Calculated properties

Task: estimate the HISS result for wurtzite ZnS in P63mc (+4.5% shear strain between [1-100] and [0001]).
Answer: calculated VBM–CBM gap 3.9 eV
Experiment gives unstrained ZnS (2H, P63mc) a band gap of 3.91 eV (2 K, gap at Gamma).

Task: estimate the r²SCAN result for CuLa3Ge3 in Imm2 (-3% (001) biaxial strain).
Answer: calculated VBM–CBM gap 0.0 eV

Task: estimate the HSE result for rock-salt ScN in Fm-3m.
Answer: calculated VBM–CBM gap 0.9 eV
As measured, it has a band gap of 1.2 eV (rock salt, ARPES).

Q: What does r²SCAN give for Th2NAsO in P3m1 (+1.5% biaxial strain in (0001), no Poisson relaxation)?
A: The calculated VBM–CBM gap is 1.2 eV.

Q: What does HISS give for FeSi2 in P4/mmm (-1.6% biaxial strain in the (001) plane)?
A: The calculated VBM–CBM gap is 0.0 eV.
In experiments on unstrained FeSi2 (orthorhombic β, Cmce), the band gap is 0.85 eV (298 K, direct).

Q: What does HSE give for ZnMg4Se5 in I-4m2?
A: The calculated VBM–CBM gap is 3.3 eV.

Task: estimate the HSEsol result for MnSeF in P3m1 ([11-20], [1-100] shear strain component = +2.25%).
Answer: calculated VBM–CBM gap 0.0 eV

Task: estimate the HSE result for RhAl in I4_1/amd (using the AlCu cell parameters).
Answer: calculated VBM–CBM gap 0.0 eV